Zr3AsSe3 (space group P3m1) by r2SCAN (remark: the magnetic order is undecided) -> maximum magnetic moment on an individual atom 0.18 μB, μ_0M_s 0.00 T, spin polarization ratio at the Fermi energy (absolute value) 0.0 %, energetic preference for ferromagnetism over the lowest-lying alternative ordering -1 meV per magnetic atom
barium manganese arsenide (BaMn2As2) (space group I4/mmm) by r2SCAN -> net magnetization 0.00 μB per atom
LaPtP (space group P63/mmc) by r2SCAN -> calculated density 9.52 g/cc, ΔE vs. competing phases -90 meV atom⁻¹, cohesive energy of the solid 5.89 eV/atom, electronic DOS g(EF) 0.28 per eV per atom
AuTeI (space group P21/c) by r2SCAN+rVV10 -> atomic volume 33.9 A^3/atom; vs lab value: volume 32.36 Å³/atom (diffraction)
BaCu2P4 (space group Fddd) by r2SCAN -> atomic volume 18.8 A^3/atom
MoReO4F2 (space group P4/mmm) by r2SCAN+rVV10, from the optical spectrum -> Drude plasma frequency 5.41 eV
NaAg2BiO4 (space group P2/c), temperature: 300 by Boltzmann equation in PET-MAD, on a structure that the potential relaxed and DFT didn't -> coherence fraction κC/κL at 300 K (MLIP, BTE) 27 %, 4-phonon scattering normalised by total scattering for heat-transporting modes at 300 K (phonon Boltzmann equation, MLFF) 15 %, κ-weighted median phonon MFP (MLIP, BTE, 300 K) 3.7 nm
Li5ReO6 (space group C2/m) by an optimally tuned hybrid with spin-orbit coupling -> computed VBM–CBM gap 4.17 eV
Cu3ScCl6 (space group R-3) by r2SCAN -> calculated density 3.21 g/cc, ΔE vs. competing phases 68 meV atom⁻¹, cohesive energy of the solid 3.62 eV/atom
Li3WO4 (space group P-1) by r2SCAN+U -> calculated density 6.19 g/cc, ΔE vs. competing phases 51 meV atom⁻¹
MgPtGe (space group F-43m), wavelength: 532, thickness: 10 by PBEsol -> minimum plasma energy over polarizations 7.09 eV, middle principal plasma frequency normalised by the highest 1, optical reflectivity at a wavelength of 532 nm 65 %, negative of the ratio of the real to the imaginary part of the permittivity at 532 nm 1.42, L* 86, redness (a*) -2
Li9Y (space group P4/mmm) by r2SCAN -> atomic volume 22.0 A^3/atom